Simulation summary

compound	space group	case	functional	remark	result	expt.
O1 S2 Y2	Cmc2_1	-	r2SCAN+D3(BJ)	doubtful	volume 19.3 A^3/atom	O1 S2 Y2 (P21/c): volume 19.20 Å³/atom (293 K, diffraction)
Al6 Cu1 Ir1 Ti1	P4mm	-	r2SCAN	-	E_f -0.28 eV/atom	-
Cd1 Mg1 S2 Te2 Zn2	P2	-	HSE06	-	theoretical band gap 1.88 eV	-
Al2BP3	P3m1	+2% uniaxial strain along [0001]	rSCAN	-	volume 17.8 A^3/atom	-
lead hafnium oxide	R-3	-	r2SCAN	-	calculated density 8.268 g/cc; average nearest-neighbour interatomic distance 2.120 Å; cell parameter a 5.498 Å; average Pb-site bond length (6 nearest neighbors) 2.982 Å	-
Na2TlNbO4	I-42m	-3% biaxial strain in the (001) plane	r2SCAN	-	theoretical minimum vertical band gap 3.874 eV	-
Cd1 Pb2 S2 Se1	P-3m1	-	PBEsol	-	lowest optical-branch frequency at the BZ center (negative for an imaginary mode) 50.75 cm⁻¹	-
Al1 B3 Ga2 N2 Sb4	Cm	-	r2SCAN	-	near-Fermi-level density of states (DOS, window half-width ≈ 0.4 eV) 0.189 states/eV per atom; GH 42.76 GPa; polycrystalline Young's modulus (Hill) 109.4 GPa; Poisson's ratio (Voigt–Reuss–Hill average) 0.279; longitudinal sound velocity vl (polycrystalline) 5.017 km/s; transverse sound velocity vt of the polycrystalline aggregate 2.777 km/s	-
CrB-type strontium monosilicide	-	-	PBEsol	-	near-Fermi-level density of states (DOS, window half-width ≈ 0.4 eV) 0.425 states/eV per atom; GH 32.83 GPa; polycrystalline Young's modulus (Hill) 80.01 GPa; maximum zone-centre phonon frequency ω_max of the modelled cell 354.2 cm⁻¹; Poisson's ratio (Voigt–Reuss–Hill average) 0.219; longitudinal sound velocity vl (polycrystalline) 5.042 km/s	-
Cd1 Zn2 Zr1	P4/mmm	-	PBEsol	-	θD^el 287.3 K	-
rutile SnO2	P42/mnm	-	HSE06	-	theoretical minimum vertical band gap 2.796 eV	band gap 3.5 eV (n-type electrode)
Br4 Se4 Ti1 Zr1	C2	-	rVV10	-	lowest optical-branch frequency at the BZ center (negative for an imaginary mode) 52.76 cm⁻¹	-
In2 Li1 Na1 Te4	I-4	[001], [100] shear strain component = +4.5%	r2SCAN	without LO-TO splitting	highest-frequency Γ mode without LO–TO splitting 267 cm⁻¹	-
Hf1 N6 Nb2 Ti3	P312	in the HfNb2Mo3N6 lattice	PBEsol	-	theoretical band gap 0.00 eV	-
In1 K1 S3	Cmc2_1	-	BEEF-vdW	-	volume 28.6 A^3/atom	-
CsCl-type IrAl	-	-	PBEsol	without LO-TO splitting	highest-frequency Γ mode without LO–TO splitting 292 cm⁻¹	-
Co1 Mg4 Ni1 Sc4	Cmmm	-	MACE-MPA-0 (machine-learned potential)	-	E_f -0.21 eV/atom	-
Mo3 Nb2 Ti1	Cmm2	-	PBEsol	-	lowest optical-branch frequency at the BZ center (negative for an imaginary mode) 65.13 cm⁻¹; electron-phonon coupling constant λ 0.950; electronic mean free path ℓ at 300 K 4.437 nm	-
gallium(III) arsenide	-	+2.4% axial strain in the [111] direction	Tersoff (force field)	-	lowest optical-branch frequency at the BZ center (negative for an imaginary mode) 342.0 cm⁻¹	-
Au1 Cl1 Cs2 I2 Rb2	P2/m	-	PBEsol	-	GH 5.30 GPa; polycrystalline Young's modulus (Hill) 13.73 GPa; maximum zone-centre phonon frequency ω_max of the modelled cell 113.7 cm⁻¹; ΔE_mix vs. P2/m Rb4AuI2Cl and P2/m Cs4AuI2Cl 7.699 meV/atom; Poisson's ratio (Voigt–Reuss–Hill average) 0.296; longitudinal sound velocity vl (polycrystalline) 2.099 km/s	-
CsCl-type RhIn	-	-	PBEsol+DMFT	-	largest paramagnetic-state d-shell local moment at long times 0.089 μ_B; largest instantaneous d-shell magnetic moment 1.142 μ_B; QP mass enhancement 1.140	-
Li3 Se2 Ta1 Te2	Cmm2	-	LDA	doubtful	mh* (harmonic average over directions) 1.184 m_e	-
ordered Cd0.6Mg0.4S	I-4m2	-	r2SCAN	-	E_f -1.16 eV/atom	-
Hf2 S10 Sn3	P-3m1	[11-20], [0001] shear strain component = +3.6%	rVV10	-	lowest optical-branch frequency at the BZ center (negative for an imaginary mode) 11.34 cm⁻¹	-
V3Zn6Al2Ga	C2/m	-	LDA	-	volume 13.1 A^3/atom	-
Ag1 Ru1 Si2 Sr2	P-4m2	-	WC	-	near-Fermi-level density of states (DOS, window half-width ≈ 0.2 eV) 0.526 states/eV per atom	-
Cd3 Mg1 Se1 Te3	P3m1	-	r2SCAN	-	lowest optical-branch frequency at the BZ center (negative for an imaginary mode) 24.91 cm⁻¹; average κL at 300 K 4.397 W m⁻¹ K⁻¹; basal-plane (⊥ c) lattice thermal conductivity at T = 300 K 4.695 W m⁻¹ K⁻¹; c-axis component of the lattice thermal conductivity tensor at 300 K 3.801 W m⁻¹ K⁻¹; κl,avg (300 K, no isotope scattering) 4.485 W m⁻¹ K⁻¹	-
K3 S2 Se2 V1	Cmm2	-	PBEsol	-	E_f -1.03 eV/atom	-
Ba3In4O9	R-3	-	SCAN+rVV10	doubtful: it includes the strain energy of another functional's geometry	E_f -2.33 eV/atom	-
Hf2 Sn1	P6_3/mmc	-	PET-OMat-S (machine-learned potential)	-	GH 48.00 GPa; polycrystalline Young's modulus (Hill) 126.4 GPa; stiffness matrix element C11 187.6 GPa; stiffness matrix element C12 106.5 GPa; stiffness matrix element C13 50.10 GPa; stiffness matrix element C33 246.6 GPa	-
SnGe3S2Se2	R3m	at 3 GPa	r2SCAN	-	volume 21.7 A^3/atom	-
cotunnite-type calcium difluoride	-	-	LDA	doubtful: it includes the strain energy of another functional's geometry	E_f -4.16 eV/atom	CaF2 (Fm-3m): formation enthalpy -1226 kJ/mol (298.15 K)